At the r2SCAN meta-GGA level, rhombohedral In1 Mg1 Sb1 in R3m shows a calculated bandgap of 0.0 eV.
At the HSE06 hybrid DFT level, L12 Pt₃In in Pm3̄m (+1.6% uniaxial deformation along [110]) shows a calculated bandgap of 0.0 eV. When unstrained Pt3In (Cu3Au type, Pm-3m) is measured, the band gap is 0 eV (a metal, no gap).
According to HSEsol, orthorhombic Gd3 Si7 in Cmmm has a calculated bandgap of 0.0 eV.
At the HSE06 hybrid DFT level, monoclinic As1 P1 Sb2 Si2 Zn2 in C2 ((001) plane strained biaxially by +1.5%) shows a calculated bandgap of 1.0 eV.
According to r2SCAN meta-GGA, tetragonal carbon dioxide in P4₂/mnm (pressurized to 1 GPa) has a calculated bandgap of 7.2 eV.
At the vdW-DF level, trigonal As1 Ca1 O6 Sb1 in P312 shows a calculated bandgap of 3.4 eV.
At the r2SCAN meta-GGA level, monoclinic Au2 Li2 S1 Se1 in C2/m ((010) plane strained biaxially by +1%) (remark: doubtful: two programs disagree under PBEsol) shows a calculated bandgap of 1.3 eV.
According to HSE06 hybrid DFT, monoclinic Pt3 S2 Se3 Te1 in Cm ((010) plane strained biaxially by -4.5%) has a calculated bandgap of 0.0 eV.
According to BLYP+D3, monoclinic Ba1 C1 F1 in C2/m (+1.5% [100]/[010] shear strain) has a calculated bandgap of 3.6 eV.
At the HSE06+D3 level, tetragonal carbon diselenide in P4₂/mnm (at a pressure of 3 GPa, P41212 starting geometry) shows a calculated bandgap of 1.9 eV.
According to DFT-LDA, hexagonal titanium monoselenide in P6₃/mmc has a calculated bandgap of 0.0 eV.
According to r2SCAN+rVV10, tetragonal Ir1 Y2 Zn1 in P4/mmm has a calculated bandgap of 0.0 eV.
At the r2SCAN meta-GGA level, orthorhombic Ga1 In3 Te4 in Pmmm (-0.8% uniaxial deformation along [010]) shows a calculated bandgap of 0.0 eV.
At the r2SCAN meta-GGA level, tetragonal Cd2 Hg2 Te5 Zn1 in I4̄m2 shows a calculated bandgap of 0.4 eV.
At the DFT-LDA level, tetragonal Au4 Ti1 in I4/m ((001) plane strained biaxially by +2%) shows a calculated bandgap of 0.0 eV.
At the HSE06 hybrid DFT level, monoclinic Ge2 S3 Te1 in C2 (uniaxially strained by +1% along [010], zero transverse strain) shows a calculated bandgap of 2.6 eV.
At the HSE06+D3(BJ) level, monoclinic C₁₆H₂₈CuN₂O₂ in C2/c (remark: doubtful: the cells may be in different spin or electronic states, so their differences needn't come from the stated change) shows a calculated bandgap of 2.9 eV.
According to vdW-DF2, rhombohedral Ge3 Pb10 Sn1 in R3m has a calculated bandgap of 0.0 eV.
According to M06-SX, monoclinic Pt2 S2 Se4 Zr1 in Cm has a calculated bandgap of 1.5 eV.
According to v2-sregTM, W3Se2Te4 in P-6m2 has a calculated bandgap of 0.4 eV.
At the M06-SX level, Cr3Ge in Pm-3n shows a calculated bandgap of 0.0 eV. Measurements on Cr3Ge (Pm-3n) find a band gap of 0 eV (A15, a metal, no gap).
According to HSE06 hybrid DFT, tetragonal Bi2 Cl1 La1 O4 in P4/mmm ((001) plane strained biaxially by +0.5%) has a calculated bandgap of 2.1 eV. Experiment gives unstrained Bi2 Cl1 La1 O4 (P21/c) a band gap of 2.79 eV (powder, optical absorption edge).
At the HSE06 hybrid DFT level, orthorhombic Ge3 O8 Pb1 in Immm shows a calculated bandgap of 2.3 eV.
At the r2SCAN+SOC level, rhombohedral Cs1 Er1 Se2 in R3̄m shows a calculated bandgap of 0.0 eV.